Calculated properties

Task: estimate the MACE-MPA-0 (machine-learned potential) result for rhombohedral Li₂TaAsO₆ (R3̄, no. 148).
Answer: lowest zone-center optical phonon frequency (negative if imaginary) -59.50 cm-1

Task: estimate the PBE+D3(BJ) result for HfVSe4 (P2/m).
Answer: mean density of states in a window of roughly ±0.2 eV centred on EF 0.454 states/eV per atom, degree of spin polarisation around EF 70.90 %, largest local spin magnetic moment μ_spin 1.235 Bohr magnetons, ħω_p (directional average) 2.241 eV and (ρλ)_avg over directions 36.98 10⁻¹⁶ Ω m²

Q: What does GGA-PBEsol give for trigonal LiCrS₂ (P3̄m1, no. 164) (remark: not the ground state)?
A: The VRH shear modulus G is 44.17 GPa, the polycrystalline Young's modulus (Hill) is 109.1 GPa, the C11 is 154.6 GPa, the C12 is 46.65 GPa, the C13 is 31.54 GPa and the C33 is 103.9 GPa.

Task: estimate the PET-OMat-S (machine-learned potential) result for Rb4CrPtF12 (R-3m).
Answer: lowest zone-center optical phonon frequency (negative if imaginary) 29.27 cm-1

Q: What does GW (G0W0@PBE) give for tetragonal Ga₂AlPAs₂ (I4̄m2, no. 119) (-3.6% equibiaxial strain in (100), other strain components zero)?
A: The theoretical band gap Eg is 1.49 eV.

Q: What does r²SCAN give for ZnI2O6 (P21) (+0.75% biaxial strain in the (001) plane)?
A: The lattice parameter along the a axis is 5.538 Å, the unit cell dimension b is 5.158 Å, the cell parameter along the c axis is 9.372 Å, the D_calc is 5.152 g/cm^3, the ⟨dNN⟩ is 1.846 Å and the minimum distance from O to its nearest neighbors is 1.819 Å.
In the lab, ZnI2O6 (monoclinic, P21) shows a = 5.465, b = 10.952, c = 5.129 Å (300 K, c setting, powder XRD, on the paper's own axes). In the lab, unstrained ZnI2O6 (phase not stated) shows a density of 5.063 g/cm³ (278 K).

Q: What does PET-OMat-S (machine-learned potential) give for trigonal CoCuGa₃ (P3m1, no. 156)?
A: The formation energy per atom is -0.22 eV atom⁻¹.

Q: What does GGA-PBE give for rhombohedral Mg₇Se₂Te₅ (R3m, no. 160)?
A: The hole effective mass (harmonic mean over directions) is 0.547 mₑ.

Task: estimate the LDA result for monoclinic GeSi₃C₃Sn (Pm, no. 6) (under an applied pressure of 5 GPa).
Answer: lattice parameter along the a axis 5.580 Å, unit cell dimension b 3.271 Å, cell parameter along the c axis 5.795 Å, D_calc 4.892 g/cm^3, ⟨dNN⟩ 1.950 Å and minimum distance from C to its nearest neighbors 1.849 Å

Q: What does GGA-PBE give for tetragonal LiMnAsO₄ (I4̄, no. 82) (+1.6% [001] uniaxial strain)?
A: The V/N is 14.1 Å³/atom.

Task: estimate the GGA-PBEsol result for orthorhombic Ag₂CuPb (Pmn2₁, no. 31).
Answer: formation energy per atom 0.14 eV atom⁻¹

Task: estimate the PET-OMat-S (machine-learned potential) result for zinc-blende InSb ((111) in-plane biaxial strain of +2%).
Answer: lowest zone-center optical phonon frequency (negative if imaginary) 154.2 cm-1

Q: What does WC give for hexagonal WP (P6₃/mmc, no. 194) (under an applied pressure of 10 GPa) (remark: doubtful: it includes the strain energy of another functional's geometry)?
A: The enthalpy difference with respect to the WC-type structure is 65.25 meV per atom.

Task: estimate the GFN1-xTB (tight binding) result for monoclinic VW₃S₂Se₆ (Pm, no. 6) (remark: without LO-TO splitting).
Answer: top zone-centre optical mode 419 cm-1

Task: estimate the r²SCAN result for bcc Pt.
Answer: V/N 15.5 Å³/atom
As measured, Pt (Fm-3m) has a volume of 15.09 Å³/atom (diffraction).

Q: What does LAK give for a 2D form of ZrTiS₆ (+1.5% in-plane biaxial strain) (remark: doubtful)?
A: The electron affinity is 5.05 eV.

Q: What does GGA-PBEsol give for orthorhombic Sr₂ZrHfO₆ (Amm2, no. 38) (under an applied pressure of 2 GPa)?
A: The lattice parameter along the a axis is 8.191 Å, the unit cell dimension b is 5.790 Å, the cell parameter along the c axis is 5.820 Å, the D_calc is 6.510 g/cm^3, the ⟨dNN⟩ is 2.155 Å and the mean bond length between the Hf site and its 6 nearest neighbours is 2.048 Å.

Q: What does GGA-PBEsol give for orthorhombic Al₃NPAs (Imm2, no. 44)?
A: The VRH shear modulus G is 50.00 GPa, the polycrystalline Young's modulus (Hill) is 128.9 GPa, the ν_VRH is 0.289, the HV (empirical estimate) is 7.550 GPa and the speed of sound (longitudinal, polycrystalline) is 7.186 km s⁻¹.

Q: What does r²SCAN+rVV10 give for tetragonal HS (P4₁2₁2, no. 92)?
A: The formation energy per atom is -0.14 eV atom⁻¹.

Task: estimate the GGA-PBEsol result for hexagonal CoSi (P6₃/mmc, no. 194) (input structure: wurtzite (B4)).
Answer: D_calc 4.971 g/cm^3, ⟨dNN⟩ 2.228 Å, lattice parameter along the a axis 3.881 Å, cell parameter along the c axis 4.457 Å and minimum distance from Co to any other atom 2.228 Å
Experiment gives CoSi (cubic, P213) a density of 6.6 g/cm³.

Q: What does MACE-MPA-0 (machine-learned potential) give for TaNbO5 (I4mm)?
A: The V/N is 19.4 Å³/atom.

Task: estimate the MACE-MPA-0 (machine-learned potential) result for tetragonal V₂H (I4₁/amd, no. 141) ((001) in-plane biaxial strain of -2%).
Answer: V/N 9.6 Å³/atom

Task: estimate the PBE+U result for cubic CaGd₂O₄ (Fd3̄m, no. 227).
Answer: largest local spin magnetic moment μ_spin 6.840 Bohr magnetons

Task: estimate the SevenNet-l3i5 (machine-learned potential) result for rhombohedral Ti₂CN (R3̄m, no. 166).
Answer: V/N 9.9 Å³/atom